r2SCAN+D3(BJ) run on ordered Cd0.2Zn0.8Se0.2Te0.8 in R-3m, #166 (remark: doubtful) finished: mean density of states in a window of roughly ±0.2 eV centred on EF = 0.330 states/eV per atom
DFT (PBEsol) run on W3MoO12 in I4mm, +1.5% biaxial strain in the (100) plane finished: elastic strain energy = 7.693 meV atom⁻¹, half-trace of the in-plane stress tensor (compression negative) = 5.995 GPa
PET-OMAD-S (machine-learned potential) run on InP in P63/mmc, #194 finished: Hill-averaged shear modulus GH = 22.77 GPa, VRH-averaged elastic modulus E = 62.14 GPa, energy relative to zinc blende = 245.3 meV atom⁻¹, νH = 0.364, vL (polycrystal) = 4.278 km s⁻¹, polycrystalline shear wave velocity = 1.975 km s⁻¹; vs expt.: InP (F-43m): shear modulus 34.3 GPa (isotropic average of measured elastic constants), Poisson's ratio 0.36, longitudinal speed of sound 5.16 km/s; InP (zincblende, F-43m): Young's modulus 92 GPa (single crystal, 300 K, any direction within (111) plane, derived from measured elastic constants, ultrasound velocity), transverse speed of sound 3.1 km/s (300 K)
DFT (PBE) run on Li3Au in Fm-3m, #225 (remark: without LO-TO splitting) finished: highest phonon wavenumber at q = 0 (without LO–TO splitting) = 364 cm-1